First-principles data

Si(NMe2)4 adsorbed on hydroxylated α-Al2O3(0001), with 15.3 bridging OH per nm², adsorbed without dissociation, 0.73/nm²
functional: RPBE-D3//r²SCAN+rVV10
remark: not checked against measurements
adsorption energy (negative if bound): -0.95 eV

tetragonal diplatinum silicide (Pt2Si) in I4/mmm, #139, (211)-oriented surface, outer planes as cut: Si/Pt/Pt/Si at depths of 0.0/0.4/1.3/1.7 Å, axes: 4.0 × 4.0 × 6.0 Å
functional: rev-vdW-DF2
remark: not checked against measurements
work function: 4.79 eV
experimental value: Pt2Si (I4/mmm): work function = 5.17 eV (photoemission in ultrahigh vacuum)

B solute at the (11-23)[1-100] symmetrical tilt grain boundary in hcp Ru, substituting for Ru on the boundary plane, one solute atom per 0.83 nm²
functional: DFT-r2SCAN
remark: this method missed its lab check; the solute relaxes over 1 Å off that site
segregation energy from an interstitial site in bulk Ru (negative if bound): -0.79 eV

α-cristobalite SiO2(101) surface with 4.9 single silanol groups per nm², F atom (in C2H5F4W; bonded to W) of the adsorbed product of the step O-WF5* + BEt3 → O-WEtF4* + BEt2F (earlier: WF6 binds at O-H and loses F as HF), surface coverage 0.61 nm⁻²
functional: r²SCAN ΔSCF on r²SCAN+rVV10 geometries
remark: its lab check passed, but had no case like this; the product may have lower forms; less sure, as electrons probably drifted into a level that the hole pulls down
core-level F 1s binding energy (from the vacuum level of the adsorbate-free surface, calibrated to one measured line): 691.96 eV

LiTaO3 in R3c, cleavage on the (11-20) plane, LiNbO3-type structure, a cut that shares one atomic plane's atoms between the two sides, with Li and Ta outermost on both sides
functional: r²SCAN+rVV10 on r²SCAN geometries
remark: not checked against measurements; may depend on the slab's thickness; the slab may have begun to change phase, so it may depend on the thickness
relaxed work of separation (both faces together, in the 1×1 cell): 3.30 J/m²

orthorhombic BaNi2P4 in Immm, #71, structure optimized with r2SCAN, axes chosen so that c > b > a
functional: DFT-HSE06
product ρλ of resistivity and mean free path (constant mean free path, along a): 38.8 ×10⁻¹⁶ Ω m²
product ρλ of resistivity and mean free path (constant mean free path, along b): 18.5 ×10⁻¹⁶ Ω m²
product ρλ of resistivity and mean free path (constant mean free path, along c): 36.4 ×10⁻¹⁶ Ω m²
product ρλ of resistivity and mean free path (constant mean free path, from the conductivity's mean over directions): 27.9 ×10⁻¹⁶ Ω m²

BH3 on Si(111) terminated by one H atom per surface Si atom, adsorbed without dissociation, 0.87/nm²
functional: rev-vdW-DF2//r²SCAN+rVV10
remark: not checked against measurements
adsorption energy (against half a free B2H6 molecule): 0.23 eV

gaseous AlMe(CF3), name: methyl(trifluoromethyl)aluminium
functional: binary-encounter-Bethe (BEB) theory on Hartree-Fock orbitals with an ωB97M-V threshold
remark: not checked against measurements
peak total electron-impact ionization cross section: 9.87 Å²
electron energy at the peak of the ionization cross section: 88 eV

gas-phase dissociative ionization e⁻ + Ga(MeCp)Me → GaMe⁺ + MeCp + 2 e⁻
functional: ωB97M-V//ωB97X-D3(BJ)
remark: not checked against measurements
thermochemical threshold energy at 0 K: 8.92 eV

C6H4N3⁻ binding to [Cr(H2O)6]³⁺ in water (giving [Cr(C6H5N3)(OH)(H2O)4]²⁺ + H2O), ligand, in any protonation state: benzotriazole
functional: LC-ωPBE-D3(BJ)/SMD//B3LYP-D4 with no outer waters
remark: the same calculation in ωB97M-V/SMD missed its lab check; the method's mean absolute error on like measurements is 8.8 log units
log10 of the binding constant at 25 °C: 19.7

2H-MoSe2 in P63/mmc, Sn on Se's site
functional: DFT-HSE06
remark: a further charge may be stable
highest stable charge: 0.00 e
lowest stable charge: -2 e

the gas-phase reaction SiMe2(OMe)2 + NH3 → SiMe2(NH2)(OMe) + MeOH
functional: transition-state theory on ωB97M-V//PBE0-D3(BJ)
remark: not checked against measurements; the barrier from the reactants' complex may be much higher
log10 of the rate per molecule in s⁻¹ under 100 Pa of the co-reactant (200 °C): -12.5
log10 of the rate per molecule in s⁻¹ under 100 Pa of the co-reactant (300 °C): -9.9
log10 of the rate per molecule in s⁻¹ under 100 Pa of the co-reactant (400 °C): -8.0